rVV10 run on laitakarite (Bi4Se3) (R-3m), -1.5% uniaxial strain along [1-100] finished: volume = 32 Å³/atom; vs observed: unstrained Bi4Se3 (R-3m): volume 30.08 Å³/atom (diffraction)
r2SCAN meta-GGA run on In4Al3GaO12 (P-1, triclinic) (remark: doubtful) finished: harmonic mean of the directional hole effective masses = 2.689 m₀
DFT (PBEsol) run on Ga2O3 (P63/mmc) (remark: without LO-TO splitting) finished: top zone-centre optical mode = 696 1/cm; vs observed: Ga2O3 (C2/m): highest zone-centre phonon 767 cm⁻¹ (at room temperature, by Raman scattering, on a single crystal)
r2SCAN meta-GGA run on CaZrF6 (Cmme, orthorhombic) (remark: without LO-TO splitting) finished: top zone-centre optical mode = 594 1/cm; vs observed: CaZrF6 (Fm-3m): highest zone-centre phonon 637 cm⁻¹ (powder, 295 K, micro-Raman)